Crystal & Symmetry & System & Functional & Remark & Result & measured \\
\hline
Ga4SiSe4 & I-4 & (210)-oriented surface & DFT-r2SCAN & - & surface energy γ 0.60 J m-2 & - \\
KNbS2 & P63/mmc & - & r2SCAN+rVV10, without spin-orbit coupling, at 300 K & - & electron effective mass for density of states calculations 3.70 m0; density of states effective mass of holes m_dh 0.55 m0 & - \\
LuC (lutetium carbide) & Fm-3m & (311)-oriented surface & DFT-r2SCAN & - & vacuum work function 2.96 eV & - \\
zinc-blende MgS & - & - & DFT-HSE06 & - & computed direct band gap 4.55 eV & - \\
BaAcScZrO6 & C2/m & - & DFT (LDA) & - & high-frequency dielectric constant ε_∞ 4.96; min ω_opt(Γ) 65 1/cm; wavenumber of the highest vibrational mode at the Brillouin zone center with TO–LO splitting 772 1/cm; average frequency ω_avg of the polar lattice vibrations 142 1/cm & - \\
ErNiO3 (erbium nickel oxide) & P21/c & - & r2SCAN+U & - & mean free path at which the normalized cumulative κ_ph reaches 0.5 at 300 K in r²SCAN+U BTE calculations 49.7 nm; four-phonon scattering fraction for heat-carrying modes at 300 K from the Boltzmann transport equation with r2SCAN+U 5.0 % & - \\
HfGeSi & Cmcm & - & r2SCAN+rVV10, from the Fermi surface & - & average unscreened plasma frequency 3.46 eV & - \\
CuAgAsP3 & P21/c & temperature: 600, bands: hse06, carriers: electrons, doping: 19 & strained cells' stresses (r2SCAN+rVV10) & - & longitudinal modulus C_L as entered in AMSET 142 GPa & - \\
CuAuWTe4 (copper gold tungsten telluride) & P21/m & - & DFT-r2SCAN & - & G 11 GPa; tensile modulus 28 GPa & - \\
Cu7S3Cl4 & R3 & - & DFT-r2SCAN & - & formation energy -0.48 eV/atom & - \\
MgCd2Sb2 (magnesium cadmium antimonide) & P-3m1 & - & DFT-r2SCAN & - & mass density 6.11 g/cm^3; formation energy with respect to competing phases 29 meV per atom; cohesion energy 1.99 eV/atom; Fermi-level density of states 0.14 per eV per atom & - \\
SmNiC2 (samarium nickel carbide) & Amm2 & (111)-oriented surface, non-spin-polarized & DFT-r2SCAN & - & surface energy γ 1.42 J m-2 & - \\
Nb6Si5 (niobium silicide) & Ibam & (211)-oriented surface & DFT-r2SCAN & - & surface energy γ 2.27 J m-2 & - \\
Sc-Mg-Pt compound ScMgPt2 & P4/mmm & - & r2SCAN+rVV10 & - & G 51 GPa; tensile modulus 137 GPa & - \\
ZrTi2B4C & R-3m & - & phonons alone in r2SCAN, at 300 K & - & r2SCAN electron mean free path at 300 K 41.5 nm & - \\
Mg-Mn-Sn compound MgMnSn & Pnma & - & DFT-r2SCAN & - & total magnetic moment per atom 0.00 μB per atom & - \\
Os2IrB6 (osmium iridium boride) & Pmmn & - & DFT-r2SCAN & - & total magnetic moment per atom 0.00 μB per atom & - \\
Ta3C2 (tantalum carbide) & P-3m1 & (01-17)-oriented surface & DFT-r2SCAN & - & surface energy γ 2.32 J m-2 & - \\
Cr2TiO7 (chromium titanium oxide) & C2 & - & r2SCAN+U & the magnetic order is undecided & total magnetic moment per atom 0.20 μB per atom & - \\
Nd3Sc2Al3O12 (neodymium scandium aluminum oxide) & Ia-3d & - & DFT-r2SCAN & 4f levels left out & computed direct band gap 4.27 eV & - \\
Li2IrF (lithium iridium fluoride) & P63/mmc & - & r2SCAN+rVV10 & - & G 66 GPa; tensile modulus 170 GPa & - \\
YPtAsO6 & P312 & - & DFT-r2SCAN & - & mass density 7.08 g/cm^3; formation energy with respect to competing phases 52 meV per atom; cohesion energy 5.21 eV/atom & - \\
RhGeTe & Pbca & temperature: 600, bands: hse06, doping: 21 & Boltzmann transport with scattering in proportion to the density of states (r2SCAN's bands fitted to HSE06's, with spin-orbit coupling) & - & thermoelectric power for 10²¹ electrons/cm³ at 600 K assuming a relaxation time inversely proportional to the density of states 31 μV/K; S (p-type, 10²¹ cm⁻³, 600 K, 1/τ ∝ DOS) 45 μV/K & - \\
ScCu2Si2 (scandium copper silicide) & I4/mmm & (103)-oriented surface & DFT-r2SCAN & - & vacuum work function 4.51 eV & - \\
AlMo(BO3)2 & R-3 & temperature: 300, mass of: Al, mass: 96.0 & Boltzmann equation in r2SCAN+U, with Al's mass set to 96 & - & mean phonon Γ/ω at 300 K (r2SCAN+U BTE, atomic mass of one species altered) 0.73 %; fraction of κ_L due to wave-like tunneling at 300 K from the r2SCAN+U Boltzmann transport equation with one element's atomic mass altered 0.97 %; ratio of four-phonon to total scattering for heat-transporting modes at T = 300 K in an r2SCAN+U BTE calculation with the mass of one atomic species altered 2.0 %; Λ_50 at 300 K (phonon BTE, r2SCAN+U, mass of one element changed) 95.2 nm & - \\
ZnMnO2 & Pmn21 & - & DFT-r2SCAN & - & formation energy -1.75 eV/atom & - \\
CaTm5MgS8 (calcium thulium magnesium sulfide) & Immm & - & DFT-r2SCAN & - & mass density 6.16 g/cm^3; formation energy with respect to competing phases 64 meV per atom; Fermi-level density of states 0.24 per eV per atom & - \\
HgBr2 (mercury bromide) & I4/mmm & - & DFT-r2SCAN & - & volume per atom 43.5 A^3/atom & HgBr2 (Cmc21): volume = 32.73 Å³/atom (diffraction) \\
KNaMg2H2F4 & Immm & - & DFT-HSE06 & - & computed energy gap 6.90 eV & - \\
La6Al14Sn18Ge2Sb19 & P-3m1 & - & r2SCAN, with independent particles & - & 365 nm k value of the film 2.50; film RI at 365 nm 3.73 & - \\
Cu2GeTe2S & Imm2 & (010) surface & DFT-r2SCAN & - & vacuum work function 4.92 eV & - \\
ZnN2O2F4 & P21/c & (10-2)-oriented surface & r2SCAN+rVV10 & - & surface energy γ 0.29 J m-2 & - \\